Simulation summary

Q: What does PET-OMat-S (machine-learned potential) give for the Hf-Fe compound HfFe5 [#216]?
A: The volume is 13 Å³/atom.

Task: estimate the HSEsol result for alpha-vanadia [#59].
Answer: theoretical lowest direct bandgap 3.698 eV
When it is measured, the smallest direct gap is 2.3 eV (powder, diffuse reflectance).

Task: estimate the DFT (PBEsol) result for the (311) surface of Cu3Au-type MnNi3 (film 6.3 angstroms in thickness).
Answer: WF 4.6 eV

Q: What does r2SCAN+SOC give for the (11-20) surface of Y2InP [R-3m] (3.9 Å film) (remark: doubtful)?
A: The density of states N(E) averaged over approximately E_F ± 0.2 eV is 0.672 states/eV per atom.